Computed values

monoclinic C2H8FN4O4P (Cc), under 1.5 GPa
functional: r2SCAN+D3(BJ)-ATM
calculated VBM–CBM gap: 5.53 eV

orthorhombic molybdenum(VI) sulfide (Pnma), (001) in-plane biaxial strain of +1.2%
functional: DFT-HSE06
calculated VBM–CBM gap: 1.51 eV

NiW (Pm-3m), on the lattice of NiMn
functional: SCAN+rVV10
calculated VBM–CBM gap: 0.00 eV

tetragonal YbNi2Ge2 (I4/mmm), +1.5% strain applied along the [001] axis
functional: WC
calculated VBM–CBM gap: 0.00 eV
lab value: unstrained YbNi2Ge2 (I4/mmm): band gap = 0 eV (a metal, no gap)

SrCuBi (P-6m2)
functional: rSCAN
calculated VBM–CBM gap: 0.00 eV

tetragonal Ca3Ga2O6 (I4/mmm), +2% strain applied along the [100] axis
functional: DFT (LDA)
calculated VBM–CBM gap: 1.57 eV

monoclinic KNaNpCl6 (Cm)
functional: DFT-HSE06
calculated VBM–CBM gap: 3.60 eV

monoclinic BaV3O8 (C2/m), (001) in-plane biaxial strain of +1%
functional: PBEsol+DMFT
calculated VBM–CBM gap: 0.38 eV

trigonal TiMoTaC3 (P3m1), under 8 GPa
functional: vdW-DF3-opt2
calculated VBM–CBM gap: 0.00 eV

orthorhombic Nb3Ru5Ni4 (Pmmm), ε_biax = -3% in the (100) plane, all other strains zero
functional: r2SCAN+rVV10+SOC
calculated VBM–CBM gap: 0.00 eV

tetragonal MnCuNi2Al4 (P4/mmm)
functional: DFT-HSE06
calculated VBM–CBM gap: 0.00 eV

trigonal Ga2B4N3P3 (P3m1)
functional: DFT-HSE06
calculated VBM–CBM gap: 0.00 eV

tetragonal GdNiP2 (P4/nmm)
functional: PBEsol+DMFT
remark: 4f levels left out
calculated VBM–CBM gap: 0.00 eV

triclinic Na2ZnBr2I2 (P1), fixed Ag2ZnBr2I2 cell
functional: DFT-HSE06
calculated VBM–CBM gap: 4.41 eV

monoclinic HfZr2PdNi3Sb4 (Pm)
functional: DFT-HSE06
calculated VBM–CBM gap: 0.00 eV

trigonal KYFeCl6 (P312)
functional: CAM-B3LYP
remark: doubtful: the run may have ended in a false, metastable or unconverged electronic or spin state
calculated VBM–CBM gap: 3.04 eV

tetragonal SrCaMgAl7 (P-4m2), under 2 GPa
functional: DFT-PBEsol
calculated VBM–CBM gap: 0.00 eV

B2 RuGa
functional: GW (G₀W₀@PBEsol)
calculated VBM–CBM gap: 0.00 eV

tetragonal WPtNi6 (P4/mmm)
functional: DFT-HSE06
calculated VBM–CBM gap: 0.00 eV

monoclinic Mo4N3 (C2/m)
functional: DFT-PBEsol
calculated VBM–CBM gap: 0.00 eV

Cd2Zn2Se3Te (C2), +1% biaxial strain in the (001) plane, other dimensions held
functional: B1WC
calculated VBM–CBM gap: 1.49 eV

cubic Sc2Ni2O7 (Fd-3m)
functional: DFT-HSE06
remark: doubtful: the k-points may have missed a band edge, or a crossing of bands
calculated VBM–CBM gap: 1.84 eV

NaSnF2I (P21/m)
functional: DFT-r2SCAN
calculated VBM–CBM gap: 3.07 eV

orthorhombic CrRuP (Pnma), (001) in-plane biaxial strain of +1.6%
functional: DFT-HSE06
calculated VBM–CBM gap: 0.25 eV